Simulation summary

Q: What does HSE give for Ag$_3$La$_4$Rh (space group Pmm2, No. 25) (-2.25% biaxial strain parallel to (100))?
A: The calculated band gap is 0.00 eV.

Task: estimate the r²SCAN result for AuCaSb (space group P6$_3$mc, No. 186) (+1.6% biaxial strain parallel to (10$\bar{1}$0)).
Answer: calculated band gap 0.00 eV

Q: What does rev-vdW-DF2 give for CoOsV$_6$ (space group Pm$\bar{3}$, No. 200)?
A: The calculated band gap is 0.00 eV.

Task: estimate the GGA-PBEsol result for BaAl2O4 (space group P6322) (-2.4% biaxial strain in the (0001) plane).
Answer: calculated band gap 4.12 eV
Experiment gives BaAl2O4 (P63) an optical gap of 6.5 eV (roughly, at 10 K, by ultraviolet excitation spectroscopy, on a powder).

Q: What does HSE give for AgGa$_5$In (space group P4/mmm, No. 123) (+1.2% biaxial strain parallel to (110))?
A: The calculated band gap is 0.00 eV.

Q: What does GW (G0W0 from HSE06) give for CdCl$_4$Ge (space group C2/m, No. 12) (lattice fixed to that of CdGeBr$_4$)?
A: The calculated band gap is 5.11 eV.

Task: estimate the HISS+SOC result for TaNi2Al5 (space group I4/mmm) (at 6 GPa).
Answer: calculated band gap 0.00 eV

Task: estimate the DFT-LDA result for In4SSeTe4 (space group Cm).
Answer: calculated band gap 0.00 eV

Task: estimate the r2SCAN+D3(BJ) result for ordered GaSe$_{0.625}$S$_{0.375}$ (space group P3m1, No. 156) (at 0.5 gigapascals).
Answer: calculated band gap 1.53 eV

Task: estimate the DD-r2SCANH result for C4H4O2 (space group P21) (at 1.5 GPa).
Answer: calculated band gap 6.87 eV

Task: estimate the r2SCAN+D3(BJ)-ATM result for C$_{22}$H$_{14}$N$_2$ (space group P2$_1$/c, No. 14) (at 1.5 gigapascals).
Answer: calculated band gap 2.18 eV

Task: estimate the HSE result for β-cesium lead bromide (+1.2% biaxial strain parallel to (001)).
Answer: calculated band gap 2.58 eV

Task: estimate the HSE06+D3(BJ) result for S$_8$Si$_3$Zr (space group C2/m, No. 12).
Answer: calculated band gap 1.02 eV

Task: estimate the GGA-PBEsol result for NiPbH6 (space group R-3m).
Answer: calculated band gap 2.14 eV

Task: estimate the HSE result for Cd$_3$Ge$_5$Se$_2$Te$_6$ (space group Cm, No. 8) (remark: doubtful: so small a gap may close between the k-points).
Answer: calculated band gap 0.08 eV

Q: What does HSE give for Al$_2$Be$_8$CoIr (space group P$\bar{4}$m2, No. 115) (+1% axial strain along [100] at fixed cross-section) (remark: doubtful: the k-points may have missed a band edge, or a crossing of bands)?
A: The calculated band gap is 0.67 eV.

Task: estimate the rev-vdW-DF2 result for YPt3Ge (space group P4mm).
Answer: calculated band gap 0.00 eV

Q: What does r²SCAN give for monoclinic Pt$_3$Si?
A: The calculated band gap is 0.00 eV.

Q: What does HISS give for LaOSi (space group C2/m, No. 12)?
A: The calculated band gap is 1.13 eV.

Q: What does DD-r2SCANH give for MgS$_2$O$_7$ (magnesium pyrosulfate) (space group P$\bar{1}$, No. 2)?
A: The calculated band gap is 10.78 eV.

Task: estimate the HSE result for AsTe (space group Fm$\bar{3}$m, No. 225) (uniaxial strain ∥ [001]: -0.5%).
Answer: calculated band gap 0.00 eV

Q: What does mTASK give for MoSe$_6$W$_2$ (space group P$\bar{6}$m2, No. 187) (at 0.5 gigapascals)?
A: The calculated band gap is 1.26 eV.

Q: What does RS-DDH give for AgCdS$_4$Sb (space group I$\bar{4}$, No. 82) (lattice fixed to that of AgCdPS$_4$)?
A: The calculated band gap is 2.13 eV.

Task: estimate the r2SCAN+D3(BJ) result for C$_5$H$_4$N$_2$O$_2$ (space group P2$_1$/m, No. 11) (uniaxial strain ∥ [010]: -1%).
Answer: calculated band gap 3.11 eV